According to DFT-HSE06, Ge₂SiSn [I4̄2d, No. 122] has a cell volume per atom of 24.7 Å3/atom.
According to DFT-r2SCAN, Cd₂P₄SiSn [I4̄, No. 82] has a cell volume per atom of 23.3 Å3/atom.
According to DFT-PBEsol, GaLaMg [P6̄2m, No. 189] has a cell volume per atom of 24.7 Å3/atom. As measured, it has a volume of 25.56 Å³/atom (diffraction).
According to DFT-r2SCAN, SbTi₃ [Pm3̄n, No. 223] has a cell volume per atom of 17.9 Å3/atom. Experiment gives it a volume of 17.76 Å³/atom (diffraction).
At the DFT-r2SCAN level, Ca₃Ge₃Zn [C2/m, No. 12] shows a cell volume per atom of 22.8 Å3/atom.
According to DFT-r2SCAN, Gd2HfO5 [Cmcm] has a cell volume per atom of 16.0 Å3/atom.
At the r²SCAN+rVV10 level, AlGa₃N₄ [Pm, No. 6] shows a cell volume per atom of 11.1 Å3/atom.
At the DFT-r2SCAN level, Ca₃MgTe₄ [R3̄m, No. 166] shows a cell volume per atom of 30.9 Å3/atom.
At the DFT-r2SCAN level, Al₅NbTi₂ [I4/mmm, No. 139] shows a cell volume per atom of 15.9 Å3/atom.
According to DFT-r2SCAN, Sc2Rh12P7 [P-6] has a cell volume per atom of 14.1 Å3/atom.
According to DFT-r2SCAN, Sc3TaN4 [R-3m] has a cell volume per atom of 11.1 Å3/atom.
At the DFT-r2SCAN level, CNY₄ [Imma, No. 74] shows a cell volume per atom of 21.9 Å3/atom.